Simulation summary

Crystal  Space group  System  observed  Method  Remark  Result
orthorhombic carbon dioxide  Ima2  P_O (site 2 of 3), dopant: P, 6.25%  -  DFT-PBEsol  -  net magnetic moment of the simulation cell (spin only) 1 μ_B; largest single-site spin moment (m_max) 0.408 μ_B
ZrTiN2  P4/mmm  (110) surface, 4.4 Å film  -  DFT-PBEsol  -  DOS within ~0.2 eV of EF 0.446 states/eV per atom
AlNi  C2/m  -  -  DFT-PBEsol  -  DOS within ~0.4 eV of EF 0.418 states/eV per atom
wurtzite aluminum phosphide(11-20) surface  -  slab thickness = 15.5 Å  -  PBE+rVV10L  -  electron affinity (EA) 3.85 eV
monoclinic AgAsO2  C2  -  -  SevenNet-l3i5+D3(BJ) (machine-learned potential)  -  mean atomic volume 16.2 Å³ per atom
trigonal AlInAsSb  P3m1  Pb_In, 1/9 substitution  -  DFT-PBE  doubtful  net magnetic moment of the simulation cell (spin only) 0.004 μ_B; largest single-site spin moment (m_max) 0.000 μ_B
Mg2SiO4  Pbam  -  Mg2SiO4 (forsterite, Pnma): density 3.22 g/cm³ (theoretical density)  DFT-PBEsol  -  lattice constant a 5.005 Å; lattice constant b 8.781 Å; c lattice constant 2.815 Å; theoretical density 3.777 g/cm^3; nearest-neighbor distance averaged over all atoms 1.869 Å; shortest nearest-neighbor distance 1.758 Å
rhombohedral Ga2CS  R3m  -  -  DFT-PBEsol  -  calculated direct gap Eg,dir 1.129 eV
1T-hafnium disulfide  P-3m1  Li_i^×, biaxially strained by -1% in the (0001) plane, supercell of 27 atoms, hafnium-rich  -  PBE+D3(BJ)  -  ΔEf -1.88 eV
fcc aluminum  -  -  a = 4.04 Å, density 2.6989 g/cm³ (face-centered cubic)  DFT-PBE  -  lattice constant a 4.044 Å; theoretical density 2.709 g/cm^3; nearest-neighbor distance averaged over all atoms 2.860 Å; mean separation ⟨d⟩ between aluminum and its 12 closest neighbors 2.860 Å
B3P2Sb  P3m1  -  -  DFT-PBE  -  calculated bandgap 0.26 eV
In2MnFeO6  P-6m2  -  -  DFT-PBEsol  -  DOS within ~0.4 eV of EF 0.266 states/eV per atom; spin polarization ratio near the Fermi energy -4.61 %; largest single-site spin moment (m_max) 3.883 μ_B
cubic ordered Si0.875Ge0.125  P-43m  V_Ge^×, supercell of 32 atoms, under germanium-rich conditions  -  MS2  doubtful: it includes the strain energy of another functional's geometry  ΔEf 4.56 eV
CrF2  P21/c  (010) surface, 11.6 Å film  -  DFT-PBEsol  -  net magnetic moment μ 1.33 μ_B/atom
tetragonal tin monoxide  -  atomically thin sheet, 3-layer-thick film  SnO (P4/nmm): ionisation energy 4.65 eV (film, p-type, measured in air, photoelectron spectroscopy in air)  optB88-vdW  -  VBM depth below vacuum 4.39 eV
orthorhombic Sn4Pd  Ccce  -  volume 23.55 Å³/atom (diffraction)  DFT-PBE  -  mean atomic volume 24.8 Å³ per atom
monoclinic Mo3S5Se  Cm  -  -  PET-OMAD-S+D3(BJ) (machine-learned potential)  -  E_form -1.03 eV atom⁻¹
rhombohedral AlInCdO4  R3m  -  -  BLYP  -  orientationally averaged effective hole mass (harmonic average) 2.682 m_0
orthorhombic LiAgS(100) surface  Cmcm  slab thickness = 6.8 Å  -  DFT (LDA)  -  calculated direct gap Eg,dir 2.217 eV
trigonal MoAlNb(11-20) surface  P3m1  slab thickness = 6.8 Å  -  r2SCAN+SOC  -  DOS within ~0.2 eV of EF 0.749 states/eV per atom
orthorhombic NiPdGe2(100) surface  Pmn2_1  slab thickness = 5.3 Å  -  DFT-r2SCAN  doubtful: it includes the strain energy of another functional's geometry  surface energy σ 1.30 J m-2
NaAg3C2O6  P-3m1  -  -  DFT-PBE  doubtful: the cell and its end members may not have kept one structure  energy of mixing ΔE_mix (reference states: Na2CO3 and Ag2CO3, both in space group P63/mmc) -15.69 meV atom⁻¹
cubic HgCdCs2F6  Fm-3m  V_Cs^×, 30-atom supercell, elemental reference states  -  SevenNet-l3i5 (machine-learned potential)  -  ΔEf 4.90 eV
WMoS4  Pmmn  sheet, 2 layers  -  r2SCAN+D3(BJ)  -  electron effective mass m* 0.42 m_0
CSi3  P3m1  (11-20) surface, 8.4 Å film  -  DFT-PBEsol  -  VBM depth below vacuum 4.65 eV
tetragonal Nb2Ti2CN3  I4/mmm  -  -  PET-OMat-S (machine-learned potential)  -  K0 276 GPa
Rb2Sn2Cl5Br  Cmmm  -  -  DFT (LDA)  -  E_form -1.52 eV atom⁻¹
monoclinic PdTiSi2(010) surface  P2_1/m  slab thickness = 3.5 Å  -  DFT (LDA)  -  vacuum work function 4.57 eV
monoclinic AlCuI4  C2/m  atomically thin sheet, layer number N = 1  -  DFT (LDA)  -  calculated bandgap 0.51 eV
TiN  -  (11-20) film, about 7 Å thick, with Mo for the outermost Ti  -  DFT-PBE  -  vacuum work function 4.35 eV
InGaSSe  P-6m2  neutral Ga interstitial, 32-atom cell  -  PBE+D3(BJ)  -  calculated maximum gap around the Fermi energy 0.761 eV; calculated E_gap (HOMO-LUMO) 0.000 eV
orthorhombic SnSi2Ge3(010) surface  Imm2  hydrogen-terminated film, 18.2 Å thick  -  AM05  doubtful: it includes the strain energy of another functional's geometry  E_surf with the bulk solid and H2 molecules as reference states 0.177 J m-2